crystal  space group  case  experiment  functional  remark  result
Li$_{2}$MnS$_{3}$  C2/m  -  -  PBE  -  largest site-resolved magnetic moment 2.73 μB; magnetization 0.00 T; energy of the lowest non-ferromagnetic order relative to the ferromagnetic state -17 meV per magnetic atom
(SOBr$_{2}$)(SO$_{2}$Cl$_{2}$)  P$\bar{1}$  -  -  r2SCAN+D4  -  crystallographic density D$_{x}$ 2.60 g/cm^3; energy above the lowest-energy combination of other phases 16 meV per atom
KNiO$_{2}$  C2/m  -  -  r2SCAN+U  -  energy above the lowest-energy combination of other phases 1 meV per atom
LaF$_{3}$  P6$_{3}$/mmc  -  -  diffusion Monte Carlo on cohesion (with LDA's fixed nodes, against r2SCAN+rVV10)  -  DMC correction to E$_{coh}$ 0.05 eV per atom
EuCO3  R3m  -  -  PBEsol  -  Hubbard-I promotion energy of an f electron into empty conduction states 2.7 eV
NaCaSbO$_{4}$  P2$_{1}$  -  -  r2SCAN  -  volume 13.0 Å3/atom
K3Sc(O2)3  R-3c  -  -  r2SCAN  -  r2SCAN high-frequency relative permittivity 2.47
AcRhGe3  I4mm  -  -  r2SCAN  -  E$_{f}$ -0.77 eV per atom
CaCO$_{3}$  P2$_{1}$3  -  CaCO3 (calcite, R-3c): formation enthalpy = -1206.9 kJ/mol  PBE  -  E$_{f}$ -2.22 eV per atom
YHCl$_{2}$  P6$_{3}$/mmc  -  -  HSE06  -  computed minimum direct energy gap 5.37 eV
K$_{2}$AgF$_{4}$  I4/mmm  -  -  r2SCAN  the magnetic order is undecided  magnetic moment per atom 0.05 μB/atom
RbY$_{3}$Te$_{5}$  C2/m  -  -  r2SCAN+rVV10  -  computed E$_{g}$ 1.22 eV
BaCuGe  P6$_{3}$/mmc  -  -  r2SCAN  -  crystallographic density D$_{x}$ 5.83 g/cm^3; energy above the lowest-energy combination of other phases 70 meV per atom; E$_{coh}$ 3.68 eV per atom; DOS at E$_{F}$ 0.69 per eV per atom
LiBa$_{2}$Ca$_{2}$N$_{3}$  P3m1  -  -  rev-vdW-DF2  -  magnetic moment per atom 0.00 μB/atom
LiMnO$_{2}$  P2$_{1}$/c  -  LiMnO2 (Pmmn): volume = 9.23 Å³/atom (diffraction)  r2SCAN+U  -  volume 9.2 Å3/atom
Rb$_{4}$Cu$_{2}$Fe$_{4}$O$_{9}$  C2  -  -  r2SCAN  -  volume 17.8 Å3/atom
LiLuI$_{2}$Br$_{2}$  P2/c  -  -  r2SCAN+rVV10  -  magnetic moment per atom 0.00 μB/atom
BeSiO$_{3}$  Aem2  -  -  HSE06  -  computed minimum direct energy gap 7.77 eV
ScNb$_{4}$B$_{6}$  Cmmm  -  -  r2SCAN  -  magnetic moment per atom 0.00 μB/atom
K$_{3}$U$_{4}$O$_{12}$  P4mm  -  -  r2SCAN+U  -  crystallographic density D$_{x}$ 6.71 g/cm^3; energy above the lowest-energy combination of other phases 30 meV per atom
LiRhTiO4  Ima2  no spin  -  r2SCAN  -  computed minimum direct energy gap 1.71 eV
V7Os5Be4  P2  -  -  r2SCAN  -  magnetic moment per atom 0.00 μB/atom
PaPtGe  P6$_{3}$/mmc  -  -  r2SCAN  -  largest site-resolved magnetic moment 0.62 μB; magnetization 0.00 T; absolute value of the spin polarization at E$_{F}$ 0.0 %; energy of the lowest non-ferromagnetic order relative to the ferromagnetic state -5 meV per magnetic atom
LiBO2  Pna21  -  LiBO2 (P21/c): optical gap = 7.56 eV (vacuum-UV transmission cutoff), density = 2.18 g/cm³  HSE06  -  computed minimum direct energy gap 10.43 eV; crystallographic density D$_{x}$ 2.89 g/cm^3
KCr3O8  C2/m  -  volume = 14.89 Å³/atom (diffraction)  r2SCAN+U  -  volume 14.8 Å3/atom
AgZn$_{2}$BS$_{4}$  I$\bar{4}$2m  -  -  r2SCANh  -  E$_{f}$ -0.70 eV per atom
rhombohedral CeCo2Ni  R-3m  -  -  r2SCAN  -  volume 14.5 Å3/atom
CoI2  I-42d  -  CoI2 (P-3m1): Curie-Weiss temperature = 0 K (fit above 195 K)  r2SCAN+rVV10 fit to orders  -  magnon bandwidth from energy mapping 38 meV; θ$_{CW}$ (fit to energies of magnetic configurations) -234 K; spin-wave velocity (total-energy mapping) 16.6 km/s
YFe$_{6}$Al$_{6}$  Immm  -  -  r2SCAN  -  volume 14.2 Å3/atom
YMnPt  Pnma  no spin  -  r2SCAN  -  volume 18.7 Å3/atom
NbNiAs  Pnma  -  -  PBE  -  E$_{f}$ -0.54 eV per atom
RbSb$_{2}$F$_{7}$  C2/m  -  -  r2SCAN  -  computed minimum direct energy gap 4.73 eV